Cu2CdGeSeS3 (space group P1) (P1 order with 67% unlike pairs) was studied in AK13, where its computed band gap Eg equals 1.10 eV.

ScSn2N3 (space group P-3m1) was studied in r2SCAN+SOC, where its density of states N(E) averaged over approximately EF ± 0.2 eV equals 0.131 states/eV per atom.

Within optB88-vdW, cubic CaVO3 (remark: doubtful) is found to have an E_f of -3.08 eV atom⁻¹.

tetradymite-type Sb2SeTe2 (space group R-3m) was studied in PET-MAD-S 1.6+D3(BJ) (machine-learned potential), where its E_f equals -0.22 eV atom⁻¹.

Within rVV10, RePtSe2Te2 (space group P-3m1) is found to have a magnetic moment of 0.18 μB per atom.

KLiTlSb (space group R3m) was studied in PBEsol, where its atomic volume equals 31.4 Å^3/atom.

InGa2P2Sb (space group Imm2) ((010) in-plane biaxial strain of +0.5%) was studied in r²SCAN, where its strain energy equals 0.497 meV atom⁻¹ and its mean in-plane stress σ∥ (positive = tensile) equals 0.708 GPa.

C5H5N3Te (space group P-1) was studied in r2SCAN+rVV10, where its conduction-band effective mass equals 1.24 m₀.

CoTi3Cu4 (space group P4mm) was studied in revTPSS, where its density of states N(E) averaged over approximately EF ± 0.2 eV equals 1.020 states/eV per atom.

In4Al2P3Sb2As (space group R3) was studied in PET-OMat-S+D3(BJ) (machine-learned potential), where its atomic volume equals 26.8 Å^3/atom.

ε-CoSi (under uniaxial strain of +2% in the [111] direction) was studied in OFR2, where its strain energy equals 3.853 meV atom⁻¹ and its σ (uniaxial, tension positive) equals 6.149 GPa.

GaBAs2 (space group Pmc21) was studied in vdW-DF3-opt2, where its computed band gap Eg equals 0.15 eV.

Within PET-OMat-S (machine-learned potential), FePt (space group R-3m) is found to have an atomic volume of 14.1 Å^3/atom. Experiment gives FePt (P4/mmm) a volume of 13.80 Å³/atom (diffraction).

Li2HgBr4 (space group Fmm2) was studied in PET-OMAD-S (machine-learned potential), where its atomic volume equals 28.4 Å^3/atom.

Within AM05, alpha-GeTe (+4.5% shear, axes [1-100] and [11-20]) (remark: doubtful: the gap is so narrow that the bands may be crossed or inverted) is found to have a computed band gap Eg of 0.06 eV. Measurements on unstrained GeTe (R3m) find an optical gap of 0.5 eV.

Within HSE06, Cu2CdGeTe4 (space group I-42m) (+1.2% biaxial strain in the (001) plane) is found to have a computed band gap Eg of 0.68 eV.

Within HSE06, Y5ScNi2Zn4 (space group C2/m) is found to have a density of states N(E) averaged over approximately EF ± 0.4 eV of 0.525 states/eV per atom.

Sr2AlNbO6 (space group Fm-3m) ((001) in-plane biaxial strain of +1.5%) was studied in AM05 (remark: doubtful), where its harmonic mean of the directional hole effective masses equals 1.166 m₀.

Within r²SCAN, NiRh3Co4 (space group P4mm) (under uniaxial strain of -1.5% in the [110] direction) is found to have a magnetic moment of 1.29 μB per atom.

Fe2Co2Si (space group R-3m) (cell parameters taken from Fe2Co2Al) was studied in PBEsol+SOC, where its density of states N(E) averaged over approximately EF ± 0.2 eV equals 0.705 states/eV per atom, its largest on-site spin moment equals 2.385 μ_B and its max. abs. orbital moment on a single atom equals 0.051 μ_B.

Cd4SSeTe2 (space group P-4m2) was studied in PBEsol, where its stiffness matrix element C33 equals 58.01 GPa, its stiffness matrix element C44 equals 19.62 GPa, its Poisson's ratio from the Hill-averaged bulk and shear moduli equals 0.361, its polycrystalline P-wave velocity equals 3.466 km/s, its isotropic aggregate VS equals 1.616 km/s and its elastic-constant Debye temperature TD equals 173.9 K.

Within PBEsol, MnRu4Si3 (space group I4/mmm) is found to have a crystal density of 9.094 g/cm3, a mean nearest-neighbour (NN) spacing of 2.499 Å, a unit-cell edge length a of 4.120 Å, a lattice parameter c of 11.69 Å and a mean first-shell distance at the Si site of 2.651 Å.

Within PBEsol, Ba5Bi2O2 (space group P4/mmm) is found to have a stiffness matrix element C44 of 15.95 GPa and a Poisson's ratio from the Hill-averaged bulk and shear moduli of 0.326.

MnAl5 (space group P-62m) was studied in SCAN+rVV10, where its computed band gap Eg equals 0.00 eV.